Computed values

## tetragonal CuIr (P4/mmm, No. 123)
PET-OMat-S (machine-learned potential) results
volume: 13.4 Å³/atom

## hexagonal germanium(IV) oxide(0001) surface, 11.4 Å thick film
SCAN results
electron affinity: 4.62 eV

## NbTi3Si4 (Pmmm), neutral Nb vacancy, 32-atom cell, from the pure elements
PBEsol results
remark: doubtful: it includes the strain energy of another functional's geometry
formation energy: 1.96 eV

## cubic Laves phase HfZn2, neutral v(Hf), supercell of 24 atoms, under zinc-rich conditions
PBEsol results
formation energy: 0.99 eV

## triclinic ordered Sb2Te2.5Se0.5 (P1, No. 1), neutral Se(Te) (site 5 of 5), 30 atoms/cell
PBE0@PBE results
calculated widest gap near the Fermi level: 0.753 eV
calculated gap between filled and empty levels: 0.753 eV

## orthorhombic CaHg (Cmmm, No. 65), +1% biaxial strain in the (110) plane
PBEsol results
lattice constant a: 5.227 Å
lattice constant b: 5.312 Å
lattice constant c: 3.756 Å

## monoclinic GeNiPdSi (P21/m, No. 11)
PBE results
density of states within about 0.4 eV of the Fermi level: 0.339 states/eV per atom

## trigonal HfS2Se2Zr (P-3m1, No. 164), As(S), substitution level 1/8
PET-OMAD-S+D3(BJ) (machine-learned potential) results
substitution energy: 2.64 eV

## orthorhombic platinum monosilicide(100) surface (Pnma, No. 62), 11.2 Å thick film
PBEsol results
surface energy: 1.76 J/m2

## orthorhombic CdHgTe3Zn(100) surface (Imm2, No. 44), 9.0 Å thick film
r2SCAN results
ionization energy: 5.31 eV

## anti-CdI2-type Ti2O (P-3m1)
LDA results
density of states within about 0.2 eV of the Fermi level: 0.374 states/eV per atom
mean Fermi velocity: 3.670 10⁵ m/s

## monoclinic Sb2S3 (diantimony trisulfide) (C2/m, No. 12)
PBE+D3(BJ) results
lattice constant a: 14.01 Å
lattice constant b: 3.796 Å
lattice constant c: 9.002 Å

## orthorhombic MoReS2Te2 (Imm2, No. 44), neutral Te(i), 24 atoms/cell
PBEsol results
density of states within about 0.4 eV of the Fermi level: 0.331 states/eV per atom

## tetragonal HfO8TiZr2 (I-42m, No. 121), neutral v(O) (4-fold site), 24 atoms/cell
r2SCAN results
calculated widest gap near the Fermi level: 2.724 eV
calculated gap between filled and empty levels: 0.777 eV

## β-CdH2O2, 2D slab, 1 monolayer
LDA results
cleavage energy: 0.86 J/m2

## trigonal CuInP2Se6 (copper indium phosphorus selenide) (P-31c, No. 163), 2D slab, 1 monolayer
PBE+D3 results
ionization energy: 4.99 eV

## TiSi (titanium monosilicide), (010) slab, t ≈ 9 Å, outermost Si atoms replaced with Al
PBE results
mean distance to the nearest neighbour: 2.509 Å
height between the outermost atoms: 7.931 Å
distance from a replaced site to the nearest atom of the rest of the film: 2.610 Å

## orthorhombic MnP (manganese monophosphide) (Pnma, No. 62)
LDA results
density of states within about 0.2 eV of the Fermi level: 0.546 states/eV per atom
spin polarisation near the Fermi level: -37.83 %
largest spin moment on one atom: 1.470 μB
measured: ordered moment = 1.3 μB (for Mn)

## ZrHf3O8 (Cmmm)
PBEsol results
volume: 12.5 Å³/atom

## HSi4, 2D slab, fluorine replacing the outermost hydrogen
PBE results
electron affinity: 5.78 eV

## rhombohedral ordered In1.5Al0.5O3 (R3, No. 146), neutral v(In) (site 2 of 3), 40-atom supercell, referenced to the pure elements
PBEsol results
remark: doubtful: it includes the strain energy of another functional's geometry
formation energy: 8.00 eV

## orthorhombic sodium borofluoride(001) surface, 13.7 Å thick film
HSE06@PBE results
electron affinity: 1.03 eV

## WMoO6 (P4cc), neutral W-on-Mo antisite, 32-atom cell, from the pure elements
PBEsol results
remark: doubtful: the cell's symmetry or starting geometry may have kept it from a lower structure
formation energy: -0.77 eV

## C54 titanium digermanide(010) surface, 6.4 Å thick film
PBEsol results
work function: 4.64 eV